Computed values

## NaKSe (P4/nmm)
r2SCAN results
cell volume per atom: 30.5 Å³/atom
expt.: NaKSe (Pnma): volume = 28.00 Å³/atom (diffraction)